BEEF-vdW gives VSrO₃ [P2₁/m, #11] a volume of 15.8 A^3/atom. In the lab, VSrO3 (Pm-3m) shows a volume of 11.33 Å³/atom (diffraction). r2SCAN meta-GGA gives Cd₆MgTe₇ [R3m, #160] (at the lattice parameters of MgZn₆Te₇) a calculated energy band gap of 1.88 eV. MACE-MPA-0 (machine-learned potential) predicts that TiCaP₂O₈ [C2/m, #12] has a lowest zone-center optical phonon frequency (negative if imaginary) of 60.94 1/cm. SevenNet-0 (machine-learned potential) gives Al5As3Se3 [Pmm2] a bulk modulus of 46 GPa. r2SCAN+D3(BJ) gives GaIn₇Te₃Se₅ [P3m1, #156] ((0001)-plane biaxial strain: +1.5%) an energy relative to the unstrained structure of 3.253 meV per atom and an average in-plane stress (σxx + σyy)/2 (tensile > 0) of 1.101 GPa. r2SCAN meta-GGA gives SrLa2Te2F4 [I4/mmm] a volume of 21.2 A^3/atom. DFT-LDA predicts that Hg₂Cd₂SeTe₃ [P3m1, #156] has a volume of 31.7 A^3/atom. PBEsol+SOC predicts that Ru₂N [I4₁/amd, #141] has an E_form of 0.42 eV atom⁻¹. rVV10 predicts that LaYH2I4 [C2/m] has an E_form of -1.53 eV atom⁻¹. mBEEF predicts that Ti5Co4Al [P4/mmm] has a maximum local spin moment of 1.291 Bohr magnetons. vdW-DF-cx predicts that PdCsO₆Br [P312, #149] (under biaxial strain of +2.25% in the (112̄0) plane, other dimensions fixed) has a calculated energy band gap of 1.03 eV. r2SCAN meta-GGA predicts that Ru₇Rh [Fm3̄m, #225] has a volume of 13.6 A^3/atom. r2SCAN meta-GGA gives LiAgAl2Se4 [I-42m] an electron band mass of 0.22 m_e. HSE06 hybrid DFT gives β-lithium nitride (+1.5% [112̄0]/[11̄00] shear strain) a calculated energy band gap of 2.28 eV. Experimentally, unstrained Li3N (P6/mmm) has a band gap of 2.2 eV (300 K). HSE06 hybrid DFT predicts that TeSe₃O₈ [C2, #5] (remark: doubtful) has a hole effective mass (harmonic mean over directions) of 3.288 m_e. GGA-PBEsol predicts that AlGa₂InSb₄ [I4̄, #82] has a polycrystalline shear modulus in the Voigt-Reuss-Hill approximation of 27.53 GPa, an aggregate Young's modulus Y (VRH) of 69.75 GPa, a C11 of 75.76 GPa, a C12 of 37.30 GPa and a C13 of 37.09 GPa.